- AuNb3Ta2 (P4/mmm): r²SCAN magnitude of C_Q(Au) 180 MHz, highest Au NQR frequency 90.2 MHz
- kesterite ZnCu2GeS4 (I-4), single point on the r2SCAN geometry: G0W0 and the Wannier-Mott model, for the lowest exciton, which may be dark or indirect (remark: with the binding by the Wannier–Mott model) theoretical optical band gap energy 1.83 eV [observed: band gap 2.25 eV (single crystal, spectroscopic ellipsometry at room temperature)]